Simulation summary

Crystal  Symmetry  Case  Theory  Remark  Result  measured
Sn6As2Se3S  P-1  neutral As vacancy, 36-atom cell, from the pure elements  HSE06  doubtful: it includes the strain energy of another functional's geometry  E_f 0.12 eV  -
LuInSc2Tl4Se8  C2/m, No. 12  -  HSE12  -  calculated VBM–CBM gap 0.21 eV  -
ScHfTe4 (scandium hafnium telluride)  P2/m, No. 10  2D sheet, number of layers: 1  r2SCAN+D3(BJ)  -  avg. NN distance rNN 2.879 Å; geometric thickness (center to center of the outermost atoms) 3.596 Å; unit cell dimension a 3.931 Å; cell length b 6.782 Å  -
monoclinic Lu2O3  C2/m  (100) surface, 17.9 Å film  HISS  -  calculated VBM–CBM gap 5.46 eV  bulk Lu2O3 (Ia-3): band gap = 5.5 eV (optical edge)
intermetallic Sr3ZnIn  Cmcm, No. 63  (001) surface plane, 8.5 Å thin film  rev-vdW-DF2  doubtful: it includes the strain energy of another functional's geometry  specific surface energy 0.59 J/m²  -
MgSnFeF6 (magnesium tin iron fluoride)  C2, No. 5  neutral fluorine vacancy defect (site 1 of 3), supercell size: 27 atoms  r2SCAN  -  mean outward NN displacement Δr around the defect -0.014 Å; largest displacement of a host atom 0.617 Å  -
intermetallic Mg2Ag3In  Cmmm, No. 65  -  r2SCAN  -  density of states within about 0.4 eV of the Fermi energy 0.235 states/eV per atom  -
intermetallic MgSc2Hf  R-3m, No. 166  -  LDA  -  density of states within about 0.4 eV of the Fermi energy 1.284 states/eV per atom  -